crystal	symmetry	system	observed	method	result
cubic Be<sub>4</sub>OS<sub>3</sub>	P-43m	-	-	DFT-HSE06	theoretical minimum direct band gap 3.522 eV
orthorhombic Ag<sub>2</sub>AsO<sub>8</sub>PSr<sub>2</sub>	Amm2	-1% axial strain in the [010] direction	-	DFT-HSE06	theoretical minimum direct band gap 4.159 eV
triclinic CdMg<sub>5</sub>S<sub>2</sub>Se<sub>2</sub>Te<sub>2</sub>	P1	fixed Mg<sub>5</sub>ZnS<sub>2</sub>Se<sub>2</sub>Te<sub>2</sub> cell	-	r2SCANh	theoretical minimum direct band gap 2.976 eV
tetragonal GeIn<sub>2</sub>N<sub>4</sub>Zn	I-4	-	-	B1WC	theoretical minimum direct band gap 1.428 eV
rhombohedral AlIn<sub>2</sub>N<sub>4</sub>Sc	R3m	+2% biaxial strain parallel to (0001), zero out-of-plane strain	-	DFT-HSE06	theoretical minimum direct band gap 2.617 eV
stannite Cu<sub>2</sub>GeHgTe<sub>4</sub>	-	-	-	r2SCAN0	theoretical minimum direct band gap 1.087 eV
monoclinic In<sub>3</sub>Sc<sub>2</sub>Se<sub>6</sub>Y	C2/m	-	-	TASK	theoretical minimum direct band gap 1.534 eV
monoclinic Ag<sub>2</sub>CdSSe<sub>3</sub>Si	Cm	-	-	DFT-HSE06	theoretical minimum direct band gap 1.620 eV
tetragonal BeS<sub>2</sub>Zn	P-4m2	+3% axial strain in the [001] direction	-	DD-r2SCANH	theoretical minimum direct band gap 4.812 eV
cubic Cl<sub>6</sub>Cs<sub>2</sub>IrNa	Fm-3m	+0.8% axial strain in the [110] direction	-	r2SCANh	theoretical minimum direct band gap 2.819 eV
cubic HgMg<sub>3</sub>Te<sub>4</sub>	P-43m	under 8 GPa pressure	-	rSCAN	theoretical minimum direct band gap 1.869 eV
tetragonal AlInPSb	P-4m2	-	-	M06-SX	theoretical minimum direct band gap 0.887 eV
hexagonal N<sub>2</sub>SeZr<sub>2</sub>	P6<sub>3</sub>/mmc	-	-	HISS	theoretical minimum direct band gap 2.962 eV
trigonal Ca<sub>2</sub>IP	P-3m1	-	-	HSE03	theoretical minimum direct band gap 1.988 eV
RbCaSbI6	P312	+1.5% biaxial strain in the (0001) plane, other dimensions held	-	DD-r2SCANH	theoretical minimum direct band gap 4.177 eV
monoclinic N<sub>3</sub>WY	Pm	-	-	DFT-HSE06	theoretical minimum direct band gap 1.503 eV
orthorhombic CN<sub>4</sub>Si<sub>2</sub>	Aea2	-	-	GW (G0W0 from r2SCAN)	theoretical minimum direct band gap 6.858 eV
rhombohedral Br<sub>2</sub>CsRb	R-3m	-	-	GW (G0W0 from r2SCAN)	theoretical minimum direct band gap 7.023 eV
GaAlAsSb	P3m1	-	-	DFT-HSE06	theoretical minimum direct band gap 0.898 eV
Ga2S3	R-3	-	Ga2S3 (Cc): band gap 2.8 eV	RS-DDH	theoretical minimum direct band gap 1.531 eV
monoclinic Br<sub>2</sub>I<sub>2</sub>In<sub>2</sub>Pb	C2/m	-	-	DFT-HSE06	theoretical minimum direct band gap 1.980 eV
orthorhombic antimony phosphate	Cmcm	-	-	r2SCAN+rVV10	theoretical minimum direct band gap 4.347 eV
orthorhombic Ga<sub>2</sub>Ru	Fddd	(001) biaxial strain, ε = +1.5%	-	CAM-B3LYP	theoretical minimum direct band gap 3.713 eV
orthorhombic bismuth(III) sulfide	-	+1.5% biaxial strain parallel to (100), zero out-of-plane strain	Bi2S3 (Pnma): smallest direct gap 1.7 eV (electrodeposited film)	HSE06+D3(BJ)	theoretical minimum direct band gap 1.996 eV; strain energy per atom 3.938 meV per atom; mean biaxial stress (tension positive) 1.695 GPa
h-gallium telluride	-	-	GaTe (P63/mmc): smallest direct gap 1.45 eV (film, optical transmission)	PBE0	theoretical minimum direct band gap 1.958 eV
tetragonal silver aluminum telluride	P4<sub>2</sub>/m	-	AgAlTe2 (I-42d): band gap 2.27 eV	WC	theoretical minimum direct band gap 2.084 eV
orthorhombic Al<sub>2</sub>Ga<sub>3</sub>InN<sub>6</sub>	Pmm2	-	-	HSE12	theoretical minimum direct band gap 3.069 eV
monoclinic bismuth tellurobromide	P2<sub>1</sub>/m	-	BiTeBr (P3m1): smallest direct gap 0.5 eV (295 K, absorption edge)	rMGGAC	theoretical minimum direct band gap 2.056 eV
orthorhombic BGaNP	Pmc2<sub>1</sub>	-3.6% axial strain in the [100] direction	-	DFT-r2SCAN	theoretical minimum direct band gap 0.667 eV
rhombohedral CdCl<sub>6</sub>Na<sub>2</sub>Pb	R3	+0.5% axial strain in the [1-100] direction	-	evGW0@PBEsol	theoretical minimum direct band gap 5.845 eV
tetragonal Pb<sub>3</sub>S<sub>4</sub>Sn	P4/mmm	-	-	DFT-HSE06	theoretical minimum direct band gap 0.262 eV
rhombohedral CdHg<sub>2</sub>Se<sub>5</sub>Zn<sub>2</sub>	R3m	(0001) biaxial strain, ε = +2.4%	-	DFT-r2SCAN	theoretical minimum direct band gap 0.294 eV